DFT results

crystal; symmetry; case; experiment; functional; result
In3NAsSb; P3m1, trigonal; -; -; PET-MAD-S 1.6 (machine-learned potential); "G_VRH 21.35 GPa; E_VRH 57.29 GPa; elastic stiffness constant C11 82.78 GPa; elastic stiffness constant C12 44.98 GPa; elastic stiffness constant C13 42.67 GPa; elastic stiffness constant C33 124.5 GPa"
Pd; -; -; shear modulus = 43.6 GPa (fcc), Young's modulus = 113 GPa (polycrystal, 291 K, cast, static or longitudinal vibrations), C11 = 226.51 GPa (single crystal, 220 K), C12 = 176 GPa (fcc, 298 K), C44 = 71.73 GPa (cubic, single crystal, 300 K), Poisson's ratio = 0.39 (polycrystal, 295 K); EAM (force field); "G_VRH 49.40 GPa; E_VRH 136.7 GPa; elastic stiffness constant C11 232.8 GPa; elastic stiffness constant C12 175.8 GPa; elastic stiffness constant C44 71.34 GPa; Poisson's ratio (Voigt–Reuss–Hill average) 0.383"
PdAl; R-3m; -; -; SevenNet-0 (machine-learned potential); "G_VRH 35.48 GPa; E_VRH 99.07 GPa; elastic stiffness constant C11 185.9 GPa; elastic stiffness constant C12 132.4 GPa; elastic stiffness constant C13 134.9 GPa; elastic stiffness constant C33 289.3 GPa"
FeCoNi6; P4/mmm, tetragonal; -; -; MACE-MPA-0 (machine-learned potential); "G_VRH 105.7 GPa; E_VRH 272.4 GPa; elastic stiffness constant C11 307.1 GPa; elastic stiffness constant C12 166.9 GPa; elastic stiffness constant C13 168.0 GPa; elastic stiffness constant C33 314.6 GPa"
Si; -; -; shear modulus = 66.6 GPa (isotropic aggregate from single-crystal data), Young's modulus = 169 GPa (single crystal, bulk crystal), C11 = 166 GPa (single crystal, 300 K), C12 = 65 GPa (cubic, single crystal), C44 = 80 GPa (single crystal, 300 K); DFT (PBE); "G_VRH 62.56 GPa; E_VRH 151.8 GPa; elastic stiffness constant C11 152.3 GPa; elastic stiffness constant C12 56.32 GPa; elastic stiffness constant C44 74.68 GPa"
B2 MgY; Pm-3m; -; shear modulus = 26.8 GPa (Voigt average from measured stiffnesses), C11 = 53.3 GPa, C12 = 36.4 GPa, C44 = 39 GPa; MACE-MPA-0 (machine-learned potential); "G_VRH 28.00 GPa; E_VRH 69.06 GPa; elastic stiffness constant C11 62.91 GPa; elastic stiffness constant C12 33.29 GPa; elastic stiffness constant C44 42.83 GPa; Poisson's ratio (Voigt–Reuss–Hill average) 0.233"
InGa2BSb4; P3m1, trigonal; -; -; MACE-MPA-0 (machine-learned potential); "G_VRH 22.83 GPa; E_VRH 59.72 GPa; elastic stiffness constant C11 78.66 GPa; elastic stiffness constant C12 36.46 GPa; elastic stiffness constant C13 32.58 GPa; elastic stiffness constant C33 109.4 GPa"
WTiO4; Cmmm, orthorhombic; -; -; PET-MAD-S 1.6 (machine-learned potential); "G_VRH 89.16 GPa; E_VRH 238.1 GPa; Poisson's ratio (Voigt–Reuss–Hill average) 0.335; longitudinal sound speed in the polycrystalline material 6.888 km s⁻¹; speed of sound (shear waves, polycrystal) 3.428 km s⁻¹; elastic-constant Debye temperature TD 518.3 K"
BaTiTe3; P63/mmc, hexagonal; -; -; SevenNet-0 (machine-learned potential); "G_VRH 3.31 GPa; E_VRH 9.58 GPa; elastic stiffness constant C11 40.35 GPa; elastic stiffness constant C12 31.91 GPa; elastic stiffness constant C13 22.80 GPa; elastic stiffness constant C33 33.60 GPa"
Ba2HfZrO6; P4/mmm, tetragonal; -; -; DFT (PBEsol); "G_VRH 103.4 GPa; E_VRH 257.6 GPa; elastic stiffness constant C11 339.1 GPa; elastic stiffness constant C12 83.60 GPa; elastic stiffness constant C13 83.59 GPa"
YGaO3; C2/m, monoclinic; -; -; MACE-MPA-0+D3(BJ) (machine-learned potential); "G_VRH 52.11 GPa; E_VRH 137.8 GPa; Poisson's ratio (Voigt–Reuss–Hill average) 0.322; longitudinal sound speed in the polycrystalline material 6.286 km s⁻¹; speed of sound (shear waves, polycrystal) 3.220 km s⁻¹; elastic-constant Debye temperature TD 449.3 K"
GeO2; P41212, tetragonal; -; "GeO2 (amorphous): Young's modulus = 43 GPa; GeO2 (rutile structure, P42/mnm): shear modulus = 150.8 GPa (298 K, isotropic average)"; DFT-LDA; "G_VRH 22.92 GPa; E_VRH 49.41 GPa; elastic stiffness constant C11 41.92 GPa; elastic stiffness constant C12 1.83 GPa; elastic stiffness constant C13 11.29 GPa; elastic stiffness constant C33 44.52 GPa"
Y2GeSiO7; Cm, monoclinic; -; -; SevenNet-0 (machine-learned potential); "G_VRH 49.44 GPa; E_VRH 131.5 GPa; Poisson's ratio (Voigt–Reuss–Hill average) 0.330; longitudinal sound speed in the polycrystalline material 6.806 km s⁻¹; speed of sound (shear waves, polycrystal) 3.426 km s⁻¹; elastic-constant Debye temperature TD 474.6 K"
Ta2CuNiAl8; P4/mmm; -; -; SevenNet-l3i5 (machine-learned potential); "G_VRH 47.04 GPa; E_VRH 124.7 GPa; elastic stiffness constant C11 139.1 GPa; elastic stiffness constant C12 106.3 GPa; elastic stiffness constant C13 94.56 GPa; elastic stiffness constant C33 222.2 GPa"
Mg2Sn2SiO8; C2/m; -; -; MACE-MPA-0 (machine-learned potential); "G_VRH 44.88 GPa; E_VRH 117.9 GPa"
ZnTaSb2; R3m, rhombohedral; -; -; PET-OMAD-S (machine-learned potential); "G_VRH 1.66 GPa; E_VRH 4.91 GPa; elastic stiffness constant C11 48.31 GPa; elastic stiffness constant C12 43.29 GPa; elastic stiffness constant C13 56.74 GPa; elastic stiffness constant C33 78.42 GPa"
spinel ZnGa2O4; Fd-3m, cubic; -; Young's modulus = 227 GPa (polycrystal); r2SCAN meta-GGA; "G_VRH 87.45 GPa; E_VRH 228.6 GPa; elastic stiffness constant C11 271.4 GPa; elastic stiffness constant C12 160.9 GPa; elastic stiffness constant C44 119.0 GPa"
TiO; Pm-3m, cubic; -; -; PET-OMat-S (machine-learned potential); "G_VRH 124.8 GPa; E_VRH 313.1 GPa; elastic stiffness constant C11 445.6 GPa; elastic stiffness constant C12 96.12 GPa; elastic stiffness constant C44 99.33 GPa; Poisson's ratio (Voigt–Reuss–Hill average) 0.255"
hexagonal diamond Sn; -; -; "Sn (I41/amd): Young's modulus = 55 GPa (polycrystal, rolled); Sn (β, I41/amd): shear modulus = 18 GPa"; PET-MAD-S 1.6 (machine-learned potential); "G_VRH 20.08 GPa; E_VRH 51.39 GPa; elastic stiffness constant C11 68.52 GPa; elastic stiffness constant C12 28.37 GPa; elastic stiffness constant C13 19.41 GPa; elastic stiffness constant C33 78.36 GPa"
LiAg3Cl4; P-43m, cubic; -; -; DFT (PBE); "G_VRH 4.38 GPa; E_VRH 12.49 GPa; elastic stiffness constant C11 30.92 GPa; elastic stiffness constant C12 25.93 GPa; elastic stiffness constant C44 6.39 GPa"
TiMoN2; P-6m2; -; -; MACE-MPA-0 (machine-learned potential); "G_VRH 132.6 GPa; E_VRH 341.1 GPa; elastic stiffness constant C11 533.7 GPa; elastic stiffness constant C12 192.4 GPa; elastic stiffness constant C13 160.4 GPa; elastic stiffness constant C33 358.3 GPa"
ordered Ta0.5Nb0.5C; Fd-3m, cubic; -; -; SevenNet-0 (machine-learned potential); "G_VRH 133.6 GPa; E_VRH 349.9 GPa; highest phonon frequency at q = 0 for the cell used in the calculation 642.4 cm-1; total energy with respect to the R-3m-ordered phase 0.016 meV per atom; Poisson's ratio (Voigt–Reuss–Hill average) 0.310; longitudinal sound speed in the polycrystalline material 6.666 km s⁻¹"
In2Al3P4As; R3m, rhombohedral; -; -; GFN1-xTB (tight binding); "G_VRH 26.81 GPa; E_VRH 70.93 GPa; elastic stiffness constant C11 108.3 GPa; elastic stiffness constant C12 50.47 GPa; elastic stiffness constant C13 41.09 GPa; elastic stiffness constant C33 119.6 GPa"
PdNi6; R-3; -; -; MACE-MPA-0 (machine-learned potential); "G_VRH 83.26 GPa; E_VRH 219.6 GPa; elastic stiffness constant C11 340.9 GPa; elastic stiffness constant C12 148.0 GPa; elastic stiffness constant C13 120.0 GPa; elastic stiffness constant C33 360.7 GPa"
In2GaAs3; I-4m2, tetragonal; lattice fixed to that of In2GaP3; -; DFT (PBEsol); "G_VRH 29.00 GPa; E_VRH 79.13 GPa; elastic stiffness constant C11 144.9 GPa; elastic stiffness constant C12 60.72 GPa; elastic stiffness constant C13 84.94 GPa"
AgInAsI; R3m, rhombohedral; -; -; SevenNet-l3i5 (machine-learned potential); "G_VRH 11.95 GPa; E_VRH 31.90 GPa; elastic stiffness constant C11 51.82 GPa; elastic stiffness constant C12 22.01 GPa; elastic stiffness constant C13 20.44 GPa; elastic stiffness constant C33 59.42 GPa"
2H-SnS2; P-3m1, trigonal; -; C33 = 39 GPa (2H (also labelled 1T), trigonal berndtite, single crystal, 295 K, rho*v_L^2 from time-domain Brillouin scattering velocity); PET-MAD-S 1.6+D3(BJ) (machine-learned potential); "G_VRH 22.77 GPa; E_VRH 57.37 GPa; elastic stiffness constant C11 131.5 GPa; elastic stiffness constant C12 44.29 GPa; elastic stiffness constant C13 12.86 GPa; elastic stiffness constant C33 36.39 GPa"
Fe2CoPt; Pmmm, orthorhombic; -; -; SevenNet-0 (machine-learned potential); "G_VRH 51.42 GPa; E_VRH 138.2 GPa; Poisson's ratio (Voigt–Reuss–Hill average) 0.344; longitudinal sound speed in the polycrystalline material 4.181 km s⁻¹; speed of sound (shear waves, polycrystal) 2.041 km s⁻¹; elastic-constant Debye temperature TD 295.7 K"
AgCu2Al; R3m, rhombohedral; -; -; PET-OMAD-S (machine-learned potential); "G_VRH 25.46 GPa; E_VRH 71.63 GPa; elastic stiffness constant C11 209.7 GPa; elastic stiffness constant C12 99.10 GPa; elastic stiffness constant C13 75.92 GPa; elastic stiffness constant C33 231.2 GPa"
InAl3O6; R3; -; -; MACE-MPA-0+D3(BJ) (machine-learned potential); "G_VRH 114.8 GPa; E_VRH 291.8 GPa; elastic stiffness constant C11 401.4 GPa; elastic stiffness constant C12 160.9 GPa; elastic stiffness constant C13 113.1 GPa; elastic stiffness constant C33 344.7 GPa"
BaF2; P-62m, hexagonal; -; BaF2 (Fm-3m): shear modulus = 25.2 GPa, Young's modulus = 65.8 GPa; DFT (PBEsol); "G_VRH 26.49 GPa; E_VRH 70.44 GPa; elastic stiffness constant C11 107.1 GPa; elastic stiffness constant C12 57.50 GPa; elastic stiffness constant C13 46.34 GPa"
Al4Se3S; P3m1; -; -; PET-MAD-S 1.6+D3(BJ) (machine-learned potential); "G_VRH 18.35 GPa; E_VRH 46.01 GPa; elastic stiffness constant C11 104.5 GPa; elastic stiffness constant C12 28.63 GPa; elastic stiffness constant C13 8.85 GPa; elastic stiffness constant C33 31.73 GPa"